Compound & Space group & System & Functional & Calculated band gap [eV] & experiment \\
\hline
Ag$_2$Al$_7$Cu$_2$In & Fmm2, no. 42 & - & GGA-PBEsol & 0.00 & - \\
rock-salt CaSe & Fm-3m, no. 225 & +1.5% uniaxial strain along [111], other dimensions held & DD-RSH-CAM & 3.57 & unstrained CaSe (Fm-3m): band gap = 3.85 eV \\
RhRu$_2$Ta & I-4m2, no. 119 & - & PBEsol+DMFT & 0.00 & - \\
Ag$_6$AuLiPt$_4$ & I4/mmm, no. 139 & - & r²SCAN & 0.00 & - \\